First-principles data

According to PET-OMat-S (machine-learned potential), ordered Cd0.2Zn0.8S [No. 160] has a second-order elastic constant C44 of 25.43 GPa, a Hill-averaged Poisson ratio of 0.303, an aggregate compressional wave velocity VP of 5.001 km/s, an aggregate shear-wave velocity VS of 2.658 km/s and a Debye characteristic temperature from elastic data of 318.9 K.

At the LDA level, potassium chloride shows a second-order elastic constant C44 of 6.36 GPa, a Hill-averaged Poisson ratio of 0.293, an aggregate compressional wave velocity VP of 4.276 km/s, an aggregate shear-wave velocity VS of 2.315 km/s and a Debye characteristic temperature from elastic data of 252.8 K. As measured, KCl (Fm-3m) has a C44 of 6.27 GPa (single crystal, 298 K, adiabatic), a Poisson's ratio of 0.27 (sylvite), a longitudinal speed of sound of 3.929 km/s (rock salt, single crystal, 298 K, Hill average of single-crystal elastic constants, ultrasonic pulse), a transverse speed of sound of 2.175 km/s (295 K, Voigt-Reuss-Hill average of measured elastic constants) and a Debye temperature of 227 K (298 K, calorimetric, room temperature fit).

At the MACE-MPA-0 (machine-learned potential) level, Ta2Nb3TiC6 [No. 156] shows a second-order elastic constant C44 of 223.9 GPa, a Hill-averaged Poisson ratio of 0.254, an aggregate compressional wave velocity VP of 7.916 km/s, an aggregate shear-wave velocity VS of 4.545 km/s and a Debye characteristic temperature from elastic data of 673.0 K.

According to SevenNet-l3i5 (machine-learned potential), SrAlSi2 [No. 164] has a second-order elastic constant C44 of 24.60 GPa, a Hill-averaged Poisson ratio of 0.342, an aggregate compressional wave velocity VP of 5.371 km/s, an aggregate shear-wave velocity VS of 2.630 km/s and a Debye characteristic temperature from elastic data of 309.0 K.

According to MACE-MPA-0 (machine-learned potential), Cd2Cu [No. 123] has a second-order elastic constant C44 of 4.84 GPa, a Hill-averaged Poisson ratio of 0.423, an aggregate compressional wave velocity VP of 2.864 km/s, an aggregate shear-wave velocity VS of 1.047 km/s and a Debye characteristic temperature from elastic data of 134.5 K.

According to PET-OMat-S (machine-learned potential), ZrCoSi2 [No. 166] has a second-order elastic constant C44 of 94.04 GPa, a Hill-averaged Poisson ratio of 0.248, an aggregate compressional wave velocity VP of 7.039 km/s, an aggregate shear-wave velocity VS of 4.075 km/s and a Debye characteristic temperature from elastic data of 550.7 K.

At the MACE-MPA-0 (machine-learned potential) level, SrMgAgZn [R3m] shows a second-order elastic constant C44 of 14.24 GPa, a Hill-averaged Poisson ratio of 0.261, an aggregate compressional wave velocity VP of 3.299 km/s, an aggregate shear-wave velocity VS of 1.876 km/s and a Debye characteristic temperature from elastic data of 208.0 K.

At the PET-OMAD-S (machine-learned potential) level, RuPt2Li [P4/mmm] shows a second-order elastic constant C44 of 74.98 GPa, a Hill-averaged Poisson ratio of 0.217, an aggregate compressional wave velocity VP of 4.086 km/s, an aggregate shear-wave velocity VS of 2.455 km/s and a Debye characteristic temperature from elastic data of 335.3 K.